Calculated properties

Formula  Symmetry  Case  Method  Remark  Result  experiment
InC  Fm-3m  on the lattice of InN  DFT (PBEsol)  -  elastic constant C44 60.37 GPa; ν_VRH 0.327; isotropic aggregate VP 6.036 km s⁻¹; speed of sound (shear waves, polycrystal) 3.058 km s⁻¹; Debye temperature from elastic constants 439.8 K  -
klockmannite CuSe  -  -  MACE-MPA-0 (machine-learned potential)  -  atomic volume 20.6 Å^3/atom  volume 19.31 Å³/atom (diffraction)
La2Sb  I4/mmm  +0.8% biaxial strain in the (001) plane  DFT (PBEsol)  -  a 4.609 Å; unit-cell parameter c 17.92 Å; ρ_calc 6.972 g/cm^3; average distance from each atom to its closest neighbor 3.281 Å; shortest Sb–neighbor distance in the first coordination shell 3.292 Å; longest Sb–neighbour distance in the first coordination sphere 3.375 Å  unstrained La2Sb (I4/mmm): a = 4.626, c = 18.06 Å (powder, 298 K, X-ray diffraction), density 6.87 g/cm³ (298 K, X-ray density)
YTaO4  P-4m2  -  RPBE  -  atomic volume 12.0 Å^3/atom  YTaO4 (P2/c): volume 12.22 Å³/atom (diffraction)
HfVSSe3  P3m1  +0.5% uniaxial strain along [1-100]  PBE+D3(BJ)  -  a 3.540 Å; unit-cell parameter c 23.31 Å; ρ_calc 6.561 g/cm^3; average distance from each atom to its closest neighbor 2.550 Å; shortest Se–neighbor distance in the first coordination shell 2.517 Å; longest Se–neighbour distance in the first coordination sphere 2.640 Å  -
NiO  -  two-dimensional crystal, -1.5% biaxial strain in its plane  CHGNet 0.3.0 (machine-learned potential)  -  E_strain 3.440 meV atom⁻¹; mean in-plane stress (σxx + σyy)/2 (negative in compression) -0.687 N/m  -
K3NaCr2O8  P-3m1  -  DFT-LDA  doubtful  mh* (harmonic average over directions) 4.251 m_e  -
HfZrO4  P-4m2  -2% biaxial strain in the (001) plane  r2SCAN meta-GGA  -  E_strain 17.94 meV atom⁻¹; average in-plane stress (σxx + σyy)/2 (tensile > 0) -12.89 GPa  -
B3P2As  Imm2  -  GFN1-xTB (tight binding)  -  atomic volume 12.3 Å^3/atom  -
Sc5Al2N7  C2/m  -0.5% biaxial strain in the (001) plane  DFT (PBEsol)  -  atomic volume 10.3 Å^3/atom  -
alpha-Hf  -  at 3 GPa  DFT (PBE)  -  electronic density of states near the Fermi level (within about 0.2 eV) 0.784 states/eV per atom; avg. Fermi velocity vF 3.639 10⁵ m/s  -
Sn3SiGe4  Cm  +0.5% biaxial strain in the (001) plane  DFT (PBE)  -  a 15.84 Å; length of lattice vector b 4.315 Å; unit-cell parameter c 7.399 Å; ρ_calc 4.997 g/cm^3; average distance from each atom to its closest neighbor 2.549 Å; shortest Sn–neighbor distance in the first coordination shell 2.613 Å  -
Mg3ZnO4  P4/mmm  -2.4% uniaxial strain along [001]  DFT (PBE)  -  atomic volume 9.7 Å^3/atom  -
PdNiSi2  P21/m  +2% biaxial strain in the (001) plane, other dimensions held  DFT (PBE)  -  average distance from each atom to its closest neighbor 2.373 Å; shortest Pd–neighbor distance in the first coordination shell 2.473 Å; longest Pd–neighbour distance in the first coordination sphere 2.909 Å  -
rock-salt MnO  -  -  DFT (PBE)  not the ground state  electronic density of states near the Fermi level (within about 0.2 eV) 0.516 states/eV per atom; avg. Fermi velocity vF 4.256 10⁵ m/s; spin polarization P close to the Fermi level 32.44 %; maximum atom-resolved spin moment 4.091 μ_B  ordered moment 4.7 μB (rock-salt, for Mn)
In3GaTe4  P3m1  -  DFT-LDA  -  atomic volume 33.2 Å^3/atom  -
Ba3Sn2RuO9  P-3m1  -  DFT (PBEsol)  -  net magnetization 0.13 μB per atom  -
B3 ZnO  -  -2% biaxial strain in the (111) plane  PET-MAD-S 1.6 (machine-learned potential)  -  lowest zone-center optical phonon frequency (negative if imaginary) 402.4 cm^-1  -
SnMoS2Se2  P-6m2  +3% biaxial strain in the (0001) plane, other dimensions held  DFT-LDA  without LO-TO splitting  maximum zone-center phonon frequency (no LO-TO splitting) 348 cm^-1  -
Co2Ni2Al3  R-3m  -  MEAM (force field)  -  elastic constant C44 76.04 GPa; ν_VRH 0.320; isotropic aggregate VP 6.262 km s⁻¹; speed of sound (shear waves, polycrystal) 3.223 km s⁻¹; Debye temperature from elastic constants 458.6 K  -
BaCuF4  Cmc21  -3% uniaxial strain along [001]  r2SCAN meta-GGA  doubtful: this method may have relaxed the cell to another structure than the given one  electronic density of states near the Fermi level (within about 0.4 eV) 0.275 states/eV per atom; E_strain 3.435 meV atom⁻¹; applied uniaxial stress (σ > 0 for tension) -2.706 GPa  -
TiSnS4  P-3m1  +2.4% biaxial strain in the (0001) plane  GW (G0W0@PBE)  -  calculated lowest direct band-gap energy E_dir 1.345 eV  -
Ta3NbN4O4  Cm  +3% biaxial strain in the (001) plane, other dimensions held  MACE-MPA-0 (machine-learned potential)  -  E_strain 33.78 meV atom⁻¹; average in-plane stress (σxx + σyy)/2 (tensile > 0) 12.28 GPa  -
HfSc3N4  Pm-3m  -  DFT (PBEsol)  without LO-TO splitting  maximum zone-center phonon frequency (no LO-TO splitting) 539 cm^-1  -